DFT results

We ran PBE on TaNbN2 (Pm, no. 6) and found that its DOS near EF (about ±0.4 eV) is 0.090 states/eV per atom.

When a 2D form of BN is calculated with PBE, the E_vac − E_VBM is 5.8 eV.

When a (11-20) thin film of ScYN2 (about 8 Å thick, with Al for the outermost Sc) is calculated with HSE06, the E_vac − E_VBM is 4.0 eV.

We ran LDA on the (110) surface plane of B3 ZnO (11.3 Å film) and found that its electron affinity (EA) is 5.2 eV. In the lab, ZnO (P63mc) shows an electron affinity of 4.35 eV (approximate).

When Cd4Se3S (P-43m, no. 215) is calculated with PBEsol+D3(BJ), the highest Gamma-point phonon wavenumber of the calculated cell is 272.4 cm⁻¹ and the E_mix (ref. CdSe and CdS, both F-43m) is 3.713 meV per atom.

We ran PBE+D3(BJ) on a sheet of 3R-MoSe2 (R3m) (1 layer) and found that its E_vac − E_VBM is 5.3 eV.

We ran optB88-vdW on a 2D form of TaSe2 (P6_3/mmc, no. 194) (2 layers) and found that its WF is 5.6 eV. Measurements on TaSe2 (P63/mmc) find a work function of 5.5 eV (film, 4 layers, in-situ ultraviolet photoemission).

We ran PBEsol on a neutral antimony monovacancy (V_Sb) in Li2TaSbO6 (R3, no. 146) (40-atom cell) and found that its mean radial displacement of the defect's first coordination shell (positive outward) is 0.238 Å and its largest displacement of a host atom is 0.667 Å.

When the (0001) surface plane of Cu3Sn (P6_3/mmc, no. 194) (4.2 Å film) is calculated with LDA (VWN) (remark: doubtful: it includes the strain energy of another functional's geometry), the surface energy is 1.3 J/m2.

When the (11-20) surface plane of HfNbCN (R3m, no. 160) (4.8 Å film) is calculated with PBEsol, the DOS near EF (about ±0.2 eV) is 0.438 states/eV per atom.

We ran PBE on GaAlSb2 (Cm, no. 8) and found that its ΔHf is -0.2 eV/atom.

We ran PBE on HfZrTi2O8 (Pmmm, no. 47) (remark: doubtful: the cell and its end members may not have kept one structure) and found that its E_mix (ref. HfTiO4 and ZrTiO4, both Pmmm) is 0.175 meV per atom.

When tin-site titanium (Ti_Sn) in perovskite BaSnO3 (1 in 8) is calculated with PBE, the calculated maximum gap around the Fermi energy is 1.332 eV and the calculated energy gap between occupied and unoccupied states is 1.332 eV. As measured, undoped BaSnO3 (perovskite, Pm-3m) has a band gap of 3.1 eV.

We ran PBEsol on a neutral silicon-on-germanium antisite (Si_Ge) in SiGe (Pmma, no. 51) (under -1.2% of biaxial strain in the (100) plane ({110} on the underlying cubic axes), 32-atom cell, Si-rich) and found that its ΔEf is 0.0 eV.

When sulfur-site phosphorus (P_S) in a sheet of MoSTe (8.33% P) is calculated with revPBE (remark: doubtful), the electron affinity (EA) is 4.1 eV.

When the (001) surface of Mg3Ru2 (P4132) (3.4 Å film) is calculated with PBEsol, the mean nearest-neighbor separation is 2.603 Å, the film thickness (nucleus to nucleus) is 2.790 Å and the shortest interatomic contact is 2.327 Å.